Simulation summary

Q: What does PBE give for FeB (iron monoboride) [I41/amd, #141]?
A: The bulk modulus K is 286 GPa.
As measured, FeB (Pnma) has a bulk modulus of 248 GPa (powder, X-ray diffraction in a diamond anvil cell to 24 GPa).

Q: What does r²SCAN+U give for HgCr2O7 [R-3c, #167]?
A: The D_calc is 3.83 g/cm³.

Task: estimate the r2SCAN result for TaNi3 [Pmma, #51].
Answer: D_calc 12.35 g/cm³, E_hull (compound itself excluded from the hull) 7 meV atom⁻¹, cohesive energy 5.81 eV/atom and D(E_F) 0.48 per eV per atom

Q: What does r2SCAN give for CrTiTe2 [P-3m1, #164]?
A: The max. atomic moment is 3.80 μB, the net magnetization is 0.00 T, the spin polarization ratio at the Fermi energy (absolute value) is 0.0 % and the E(lowest non-FM order) − E(FM) is -6 meV per magnetic atom.

Q: What does r²SCAN+rVV10 give for KOH·3H2O [Amm2, #38]?
A: The D_calc is 1.70 g/cm³, the E_hull (compound itself excluded from the hull) is 36 meV atom⁻¹ and the cohesive energy is 3.56 eV/atom.

Q: What does r²SCAN+rVV10 give for Ca(OH)Br [P63mc]?
A: The total magnetic moment per atom is 0.00 Bohr magnetons per atom.

Task: estimate the PBE result for V3Re [Pm-3n, #223].
Answer: D_calc 10.11 g/cm³, E_hull (compound itself excluded from the hull) 85 meV atom⁻¹, cohesive energy 6.18 eV/atom and D(E_F) 1.03 per eV per atom

Q: What does PBE give for Ca2PtO4 [Pbam, #55]?
A: The formation energy per atom is -1.99 eV/atom.

Task: estimate the r²SCAN+rVV10 result for Cs2BeSiO4 [F-43m, #216].
Answer: formation energy per atom -2.64 eV/atom

Task: estimate the HSE06 result for BeAlBC2 [P2/m, #10].
Answer: calculated E_gap 1.67 eV

Task: estimate the PBEsol result for ThOs2Be2 [I4/mmm, #139].
Answer: D_calc 13.49 g/cm³ and D(E_F) 0.54 per eV per atom

Task: estimate the PET-OMATPES, in a cluster expansion on structures that the potential relaxed and DFT didn't result for Na2RuTaO6 [P21/c, #14] (pair: Ru Ta).
Answer: critical temperature for disordering predicted by a machine-learned interatomic potential's cluster expansion 868 K, onset temperature of the fully disordered phase (ML-potential cluster expansion) 926 K, antisite fraction at 1000 K from an MLIP-based cluster expansion 50 % and energy of ordering from the cluster expansion of a machine-learned force field 10 meV atom⁻¹

Task: estimate the r²SCAN+rVV10 result for CoI2 (cobalt diiodide) [I-42d, #122].
Answer: D_calc 4.94 g/cm³, E_hull (compound itself excluded from the hull) -99 meV atom⁻¹ and cohesive energy 2.89 eV/atom
As measured, CoI2 (P-3m1) has a cohesive energy of 2.52 eV per atom (heats of formation). As measured, CoI2 (alpha, P-3m1) has a density of 5.584 g/cm³ (298 K).

Q: What does G0W0 with the Bethe-Salpeter equation (from r²SCAN) give for La2GaAlO6 [R-3, #148]?
A: The calculated optical band gap (G0W0-BSE) is 6.39 eV, the lowest zero-momentum exciton energy E_X (G0W0/BSE) is 6.48 eV and the calculated exciton binding energy E_b accounted for in the optical band gap is 0.42 eV.

Q: What does r²SCAN+U+rVV10 give for CoThI6 [R3, #146]?
A: The total magnetic moment per atom is 0.00 Bohr magnetons per atom.

Q: What does r²SCAN+rVV10 give for CsNbN2 [Fd-3m, #227]?
A: The total magnetic moment per atom is 0.00 Bohr magnetons per atom.

Q: What does r2SCAN give for MgPt [P4/mmm] (no spin)?
A: The G is 67 GPa and the E-modulus is 172 GPa.

Task: estimate the r2SCAN result for Sr(N3)2 [I4/mcm].
Answer: formation energy per atom -0.18 eV/atom
Experimentally, Sr(N3)2 (Fddd) has a formation enthalpy of 1.7 kcal/mol.

Q: What does r2SCAN give for KCr2H5 [Imm2, #44]?
A: The D_calc is 2.63 g/cm³, the cohesive energy is 2.26 eV/atom and the D(E_F) is 0.277 per eV per atom.

Q: What does r²SCAN+U give for Li2CrO3 [Cmc21, #36]?
A: The formation energy per atom is -2.17 eV/atom.

Task: estimate the PBE result for double perovskite Sr2CaWO6 [P21/c, #14].
Answer: calculated E_gap 3.15 eV
In experiments on it, the band gap is 3.51 eV (double perovskite, powder, optical gap quoted from earlier work).

Task: estimate the PBE result for TiO2 (titania) [P-3m1, #164].
Answer: calculated smallest direct gap 2.89 eV
In the lab, TiO2 (anatase, I41/amd) shows a smallest direct gap of 3.98 eV (experiment quoted from earlier work).

Task: estimate the a learned potential, harmonic, on a structure that the potential relaxed and DFT didn't result for C7H12N2Cl2 [Cmcm, #63].
Answer: lowest Γ-point optical phonon frequency from a machine-learned potential (negative if imaginary) -179 cm^-1, maximum phonon frequency at Γ from a machine-learned interatomic potential (no NAC) 3212 cm^-1, minimum phonon frequency over cell-doubling q-points with a machine-learned interatomic potential (negative values denote imaginary frequencies) -181 cm^-1, most negative phonon frequency (MLIP, 0 if no imaginary modes) -181 cm^-1 and maximum phonon frequency (machine-learning potential) 3212 cm^-1

Task: estimate the r2SCAN result for Ni2VO4 [Fd-3m, #227].
Answer: formation energy per atom -1.80 eV/atom